First-principles data

| formula | space group | system | method | remark | result | measured |
|---|---|---|---|---|---|---|
| copper zinc indium sulfide CuZn3InS5 | No. 8 | - | r2SCAN | - | formation energy -0.8 eV/atom | - |
| AgCu2SbTe4 | I-42m | interstitial F | r2SCAN | - | binding energy of one added F atom 2.43 eV; volume that one added F atom takes up 3.4 Å³; change of the cell's net moment with one F atom added 0.00 μB | - |
| ZrTiAs2 | P63mc | - | r2SCAN | - | volume 19 Å³/atom | - |
| aluminum silicide Al12Si | No. 204 | (321)-oriented surface | r2SCAN | - | work function 4.2 eV | - |
| AgCuHgSnTe4 | I-4 | interstitial Fe | the study of a defect (r2SCAN, against HSE06's band edges) | - | defect's formation energy in mid-gap, under the growth that favours it 1.31 eV; interstitial's formation energy in mid-gap, from its element 1.20 eV | - |
| indium tungsten oxide InWO4 | No. 65 | - | HSE06 | - | theoretical band gap 1.8 eV | - |
| NaH | Fm-3m | - | r2SCAN | - | volume 14 Å³/atom | volume = 14.53 Å³/atom (diffraction) |
| Ag8In8Te7Se8I | No. 5 | - | HSEsol | - | net magnetic moment 0.0 μB/atom | - |
| La2Ni4GeSb3 | No. 99 | (111)-oriented surface, spin polarisation off | r2SCAN | - | surface energy 0.9 J/m2 | - |
| thorium iridium boride Th2Ir6B | No. 225 | (111)-oriented surface | r2SCAN | - | surface energy 2.0 J/m2 | - |
| La-Rh-Bi compound La3RhBi | No. 62 | (101)-oriented surface | r2SCAN+rVV10 | - | surface energy 0.8 J/m2 | - |
| Ag16Hg7PdGe8S32 | No. 1 | - | r2SCANh | the magnetic order is undecided | net magnetic moment 0.0 μB/atom | - |
| A15 Nb3Pt | - | (310)-oriented surface | PBEsol | - | work function 4.2 eV | - |
| YVB4 | Pbam | (211) surface | r2SCAN+rVV10 | - | work function 4.0 eV | - |
| ZnIn2GeN4 | I-42m | - | r2SCAN+rVV10 | - | density 6.62 g/cm³; energy above competing phases 45 meV/atom; cohesive energy 4.01 eV/atom | - |
| double perovskite Ba2DySbO6 | - | neutral V_{O} center, O-rich limit | r2SCAN | - | formation energy 4.8 eV | - |
| PbB4O7 (lead tetraborate) | No. 31 | - | r2SCAN | - | bulk modulus 159 GPa | - |
| H-phase Ti2AlN | - | (10-10)-oriented surface | r2SCAN | - | adsorption energy of H by r2SCAN -0.882 eV | - |
| Sr7ScRh8Te8O48 | No. 5 | - | r2SCAN | - | shear modulus 48 GPa; Young's modulus 125 GPa | - |
| CdInSbTe | No. 160 | V_{Te} center | the study of a defect (r2SCAN+rVV10, against HSE06's band edges) | - | defect's formation energy in mid-gap, under the growth that favours it 1.47 eV | - |
| HgSbAs | No. 160 | - | r2SCAN+rVV10 | - | volume 29 Å³/atom | - |
| Ca-Ac-In compound CaAcIn | No. 194 | (11-24)-oriented surface | PBEsol | - | work function 3.1 eV | - |
| strontium calcium magnesium oxide Sr8Ca18MgO27 | No. 166 | - | r2SCAN | - | volume 15 Å³/atom | - |
| Nb2Te2Se | No. 12 | - | r2SCAN | - | formation energy -0.7 eV/atom | - |